We ran mBJ on BiSbSe2Te (P2/m, #10) and found that its calculated bandgap energy is 0.62 eV. As measured, BiSbSe2Te (alloy, R-3m) has a band gap of 0.16 eV (300 K, onset of infrared transmittance).
We ran PET-OMat-S (machine-learned potential) on V_Al^0 in RuCuAl4 (I422, #97) (24-atom supercell, referenced to the pure elements) and found that its defect formation energy is 1.56 eV.
When V_Hf^0 in HfTaSi2 (R-3m, #166) (28-atom supercell, referenced to the pure elements) is calculated with PET-OMAD-S (machine-learned potential), the defect formation energy is 2.06 eV.
We ran DFT (PBEsol) on Hg_Al (next to 3 Ni) in NiCuAl4 (P3m1, #156) (1 out of 16) and found that its ΔE_sub is 0.91 eV.
When a (100)-oriented ordered Ta0.5Nb0.5N surface (Imm2, #44) (7.3 Å thick film) is calculated with rev-vdW-DF2, the density of states N(E) averaged over approximately EF ± 0.2 eV is 0.511 states/eV per atom.
We ran MACE-MPA-0 (machine-learned potential) on a (100)-oriented AgCu2Al3O6 surface (C2/m, #12) (19.4 Å thick film) and found that its surface energy γ is 2.28 J/m^2.
When a sheet of YCI (C2/m) (2 layers) is calculated with r2SCAN+D3(BJ), the cleavage energy is 0.27 J/m^2.
We ran DFT (r2SCAN) on a (110)-oriented MgTiAgTl surface (F-43m, #216) (4.8 Å thick film) and found that its calculated bandgap energy is 0.00 eV.
When a neutral Si interstitial in diamond cubic Si (Fd-3m) (32-atom cell, from the pure elements) is calculated with DFT (PBE), the defect formation energy is 3.74 eV.
We ran DFT (r2SCAN) on Al_Mg (next to 6 Se) in Mg3SSe2 (P-3m1, #164) (16.7% Al-doped) and found that its calculated energy of the lowest unoccupied state relative to the highest occupied state is 0.000 eV.
We ran optB86b-vdW on a (100)-oriented NiPdGe2 surface (Pmn21, #31) (5.3 Å thick film) and found that its density of states N(E) averaged over approximately EF ± 0.2 eV is 0.416 states/eV per atom.
When a (110)-oriented thortveitite-type indium disilicate surface (15.7 Å thick film) is calculated with rSCAN (remark: doubtful: it includes the strain energy of another functional's geometry), the surface energy γ is 1.07 J/m^2.
When Lu_Pd^0 in LuPd3 (Pm-3m, #221) (32-atom supercell) is calculated with DFT (PBEsol), the mean outward displacement of first-shell atoms from the defect site is 0.047 Å and the displacement d_max of the most displaced host atom is 0.190 Å.
When a (110)-oriented NiCuAl2 surface (P4/mmm, #123) (6.2 Å thick film) is calculated with DFT (PBEsol) (remark: doubtful: it includes the strain energy of another functional's geometry), the surface energy γ is 1.54 J/m^2.
We ran DFT (r2SCAN) on a (110)-oriented zinc blende cadmium oxide surface (7.2 Å thick film) and found that its EA is 5.02 eV.
When α-cesium tin iodide (Pm-3m, #221) is calculated with DFT (r2SCAN), the unit-cell edge length a is 6.243 Å, the crystal density is 4.315 g/cm^3, the mean nearest-neighbour distance is 3.380 Å and the average distance d_avg from I to the 2 nearest atoms is 3.122 Å. Measurements on CsSnI3 (Pm-3m) find a = 6.219 Å (α, cubic perovskite, high-temperature phase, stable above 426 K).
We ran DFT (PBE) on a (110)-oriented Ni3Cu2Al5 surface (P4/mmm, #123) (8.3 Å thick film) and found that its density of states N(E) averaged over approximately EF ± 0.2 eV is 0.397 states/eV per atom.
We ran DFT (r2SCAN) on a (101)-oriented tetragonal thallium monoselenide surface (I4/mcm, #140) (5.4 Å thick film) and found that its EA is 4.45 eV.
When AuHg3O2 (Pmma) is calculated with PBE+D3(BJ), the ΔHf is -0.07 eV atom⁻¹.
We ran DFT (PBE) on a (110)-oriented B3 zinc oxide surface (4.9 Å thick film) and found that its mean nearest-neighbour distance is 1.911 Å, its separation of the film's two opposite outermost atomic planes is 3.278 Å and its shortest interatomic distance is 1.872 Å.
When spinel MgRh2O4 is calculated with hybrid DFT (HSE06) (remark: doubtful: the step to a band edge, which was taken from another method's bands, may not hold here), the calculated bandgap energy is 3.15 eV.
We ran DFT (PBEsol) on B_Si in BeSiP2 (R3m, #160) (25% B-doped) and found that its unit-cell edge length a is 3.517 Å, its c-axis lattice parameter is 17.57 Å, its mean dopant-site bond length (CN = 4) is 2.046 Å and its volume change per atom is -5.163 %.
We ran MACE-MPA-0 (machine-learned potential) on a (100)-oriented CoAuAs2S2 surface (P21, #4) (11.8 Å thick film) and found that its surface energy γ is 0.59 J/m^2.
We ran DFT (r2SCAN) on Zn_Cd^0 in ordered Cd0.5Zn0.5S (P-4m2, #115) (32-atom supercell, referenced to the pure elements) and found that its defect formation energy is -0.34 eV.